{"compound": "YMgAl", "space_group": "Imma, no. 74", "system": "on the lattice of CaMgAl", "method": "GGA-PBEsol", "theoretical energy band gap [eV]": 0.0}
{"compound": "Nb5Fe", "space_group": "P4/mmm", "system": "+1.6% biaxial strain in the (001) plane", "method": "LDA", "density of states N(E) averaged over approximately EF ± 0.2 eV [states/eV per atom]": 0.958, "spin polarisation of the electronic states near the Fermi level [%]": 0.83, "maximum local spin moment [μB]": 0.676, "energy relative to the unstrained structure [meV/atom]": 7.855, "average of the two in-plane principal stresses (tension taken as positive) [GPa]": 4.803}
{"compound": "Zn3CdTe4", "space_group": "P-43m, no. 215", "method": "LDA", "mixing energy relative to CdTe and ZnTe in the F-43m structure [meV/atom]": 10.03}
{"compound": "CaMg2As2", "space_group": "P-3m1, no. 164", "method": "DD-PBE0", "theoretical smallest valence-to-conduction band gap at the same k-point [eV]": 2.256}
{"compound": "Ba2CaF6", "space_group": "Immm", "system": "on the lattice of Ba2PbF6", "method": "r²SCAN", "⟨dNN⟩ [Å]": 2.526, "mean bond length between the Ca site and its 8 nearest neighbours [Å]": 2.506}
{"compound": "Sc3SeO2", "space_group": "Immm, no. 71", "method": "GGA-PBEsol", "density of states N(E) averaged over approximately EF ± 0.2 eV [states/eV per atom]": 0.581}
{"compound": "HgSe (mercury(II) selenide)", "space_group": "P4_2/mnm, no. 136", "method": "Stillinger-Weber (force field)", "highest phonon frequency at q = 0 for the cell used in the calculation [cm-1]": 261.1}
{"compound": "ScNb2B4", "space_group": "Immm, no. 71", "method": "r2SCAN+rVV10+SOC", "average volume per atom [Å3/atom]": 11}
{"compound": "MgZn2O3", "space_group": "I-4m2", "system": "-2.25% biaxial strain in the (110) plane", "method": "PET-MAD-S 1.6 (machine-learned potential)", "average volume per atom [Å3/atom]": 12}
{"compound": "Hf2NbSb", "space_group": "P4/mmm, no. 123", "method": "PET-OMat-S (machine-learned potential)", "average volume per atom [Å3/atom]": 21}
{"compound": "Pd5Ag2Cu", "space_group": "I4/mmm", "method": "r2SCAN+SOC", "average volume per atom [Å3/atom]": 15}
{"compound": "Cd2ZnSeSTe", "space_group": "C2, no. 5", "method": "r²SCAN", "E_form [eV per atom]": -0.7}
{"compound": "YSc3In2N6", "space_group": "P3m1, no. 156", "system": "+4.5% biaxial strain in the (10-10) plane, other dimensions held", "method": "r2SCAN-L", "energy relative to the unstrained structure [meV/atom]": 62.88, "average of the two in-plane principal stresses (tension taken as positive) [GPa]": 16.85}
{"compound": "LaNbS4", "space_group": "I4_1/a, no. 88", "method": "optB88-vdW", "theoretical energy band gap [eV]": 1.3}
{"compound": "GaAl4PSb4", "space_group": "R3m, no. 160", "method": "r²SCAN", "E_form [eV per atom]": -0.3}
{"compound": "B20 manganese silicide", "method": "HSE06", "remark": "doubtful", "average volume per atom [Å3/atom]": 13, "lab value": "volume = 11.82 Å³/atom (diffraction)"}